Task: estimate the r2SCAN result for Hf6FeSn2 (space group P-62m, No. 189).
Answer: density 12.23 g/cm³, mean distance to the nearest neighbour 2.795 Å, lattice constant a 7.960 Å, lattice constant c 3.377 Å and mean distance from Hf to its 2 nearest neighbours 2.770 Å
In experiments on it, a = 7.901, c = 3.426 Å (polycrystal, powder X-ray diffraction).

Task: estimate the r2SCAN result for the neutral Nb_Rh defect (next to 12 Rh) in NbRh7 (space group Fm-3m, No. 225) (32-atom supercell).
Answer: mean outward shift of the defect site's first shell of neighbours 0.013 Å and largest shift of a host atom 0.013 Å

Task: estimate the PBEsol result for In2Ga2BNP4 (space group Cm, No. 8).
Answer: density 4.776 g/cm³, mean distance to the nearest neighbour 2.104 Å, lattice constant a 12.09 Å, lattice constant b 3.693 Å, lattice constant c 9.231 Å and β of the conventional cell 119.1 °

Task: estimate the PET-OMAD-S (machine-learned potential) result for the Ta_Nb defect (site 1 of 3) in Nb3V2CN4 (space group P3m1, No. 156) (site fraction 1/12).
Answer: substitution energy -0.06 eV

Q: What does PET-MAD-S 1.6 (machine-learned potential) give for MgHg2SeTe2 (space group Cm, No. 8)?
A: The bulk modulus is 41 GPa.

Task: estimate the r2SCAN+rVV10+SOC result for NiCu6Zn (space group P4/mmm, No. 123).
Answer: density of states within about 0.4 eV of the Fermi level 0.351 states/eV per atom

Task: estimate the rVV10 result for Cs2BaCd2O4 (space group C2/m, No. 12) (remark: doubtful).
Answer: hole mass (harmonic mean over directions) 1.896 m_e

Q: What does SevenNet-0+D3(BJ) (machine-learned potential) give for a Cd2HgTe3(0 1 0) slab (space group Cmc2_1, No. 36) (slab thickness = 11.9 Å)?
A: The surface energy is 0.28 J/m2.

Q: What does HSE06 give for the neutral Vac_V defect in InVO4 (indium orthovanadate) (space group Pnc2, No. 30) (24-atom supercell, referenced to the pure elements) (remark: doubtful: it includes the strain energy of another functional's geometry)?
A: The formation energy is 16.07 eV.

Task: estimate the r2SCAN+D3(BJ) result for a two-dimensional crystal of GaS2 (space group P-1, No. 2) (N = 2 layers).
Answer: cleavage energy 0.30 J/m2

Task: estimate the PET-MAD-S 1.6 (machine-learned potential) result for a Ra2SrPtO6(1 1 0) slab (space group Fm-3m, No. 225) (slab thickness = 9.1 Å).
Answer: surface energy 1.28 J/m2

Q: What does HSE06 give for the (100) surface of Ba3SiCl2 (space group Immm) (4.7 Å film)?
A: The electron affinity is 1.70 eV.

Q: What does optPBE-vdW give for TiCu2Al (space group P63/mmc)?
A: The calculated band gap is 0.00 eV.

Task: estimate the HSEsol result for a BaPd5Ga2(0 1 0) slab (space group Immm, No. 71) (slab thickness = 10.6 Å).
Answer: calculated band gap 0.00 eV

Task: estimate the PBEsol result for CsK2InF4 (space group Cm).
Answer: hole mass (harmonic mean over directions) 1.626 m_e, shear modulus (Hill average) 6.28 GPa, Young's modulus (Hill average) 16.92 GPa, highest zone-centre vibration of the computed cell 280.2 cm⁻¹, energy of mixing from Cs3InF4 and K3InF4 in the R3m structure 28.52 meV/atom and Poisson's ratio (Hill average) 0.348

Task: estimate the rev-vdW-DF2 result for the neutral Mg_Pd defect (12-fold site) in MgPd5Ga (space group P4/mmm, No. 123) (28-atom supercell, referenced to the pure elements) (remark: doubtful: it includes the strain energy of another functional's geometry).
Answer: formation energy -1.04 eV

Task: estimate the LDA result for the neutral Pb_Zn defect in Pb3Zn2S5 (space group C2/m, No. 12) (30-atom supercell).
Answer: calculated widest gap near the Fermi level 1.059 eV and calculated gap between filled and empty levels 1.059 eV

Q: What does MACE-MPA-0 (machine-learned potential) give for CaNi2Ga (space group P6_3/mmc, No. 194)?
A: The bulk modulus is 66 GPa.

Task: estimate the r2SCAN result for ordered PbSr0.5Ca0.5Te2 (space group P2/m, No. 10).
Answer: formation energy -1.22 eV/atom

Task: estimate the PBEsol result for the neutral Sn_i defect in ordered Sn0.125Ge0.25Si0.625 (space group P-42m, No. 111) (32-atom supercell, referenced to the pure elements) (remark: doubtful: a label or description may not fit the structure that was computed).
Answer: formation energy 3.46 eV

Q: What does r2SCAN+SOC give for AuTlS2 (space group P4/mbm)?
A: The volume is 25.1 Å³/atom.

Task: estimate the PBEsol result for an AuCuSn2(11-20) slab (space group R-3, No. 148) (slab thickness = 7.3 Å).
Answer: calculated band gap 0.00 eV

Q: What does r2SCAN give for a neutral Rh-on-In antisite in Ti3IrRhIn3 (space group P-6) (24-atom cell)?
A: The density of states within about 0.4 eV of the Fermi level is 0.592 states/eV per atom.

Q: What does r2SCAN give for Au substituting for Ga in V2GaC (space group P63/mmc) (1 in 8)?
A: The density of states within about 0.4 eV of the Fermi level is 0.573 states/eV per atom.